Computed values

| Compound | Symmetry | experiment | Theory | Remark | ΔE$_f$ [eV atom⁻¹] |
|---|---|---|---|---|---|
| MnTi$_2$S$_4$ | C2/m, No. 12 | - | DFT-PBEsol | - | -1.3 |
| Cu$_2$MoBr$_6$ | R$\bar{3}$, No. 148 | - | r2SCAN+rVV10 | - | -0.7 |
| Sc$_3$Ru$_2$Cu | P4/mmm, No. 123 | - | DFT-r2SCAN | - | -0.6 |
| MnCo$_4$Ni$_8$ | C2/m, No. 12 | - | DFT-PBEsol | - | 0.0 |
| Mg$_8$Ga$_2$SnPb | I4/mmm, No. 139 | - | DFT-HSE06 | doubtful: it includes the strain energy of another functional's geometry | -0.1 |
| BaAl2S2Se2 | Cccm | - | DFT-PBEsol | - | -1.4 |
| Hf$_4$S | P2/c, No. 13 | - | r2SCAN+rVV10 | doubtful: it includes the strain energy of another functional's geometry | -0.7 |
| CuBiO3 | P21/c | - | DFT-HSE06 | - | -0.7 |
| RhPtNiGa | F$\bar{4}$3m, No. 216 | - | DFT-PBEsol | - | -0.4 |
| HfZr$_5$N$_6$ | P$\bar{6}$2m, No. 189 | - | DFT-PBEsol | - | -1.6 |
| Rb$_2$NiBi$_2$ | Cmcm, No. 63 | - | PET-OMat-S+D3(BJ) (machine-learned potential) | - | -0.1 |
| VO$_2$ | C2/m, No. 12 | VO2 (P21/c): formation enthalpy -713.8 kJ/mol (298 K, Kubaschewski thermochemical tables) | DFT (LDA) | doubtful: it includes the strain energy of another functional's geometry | -2.6 |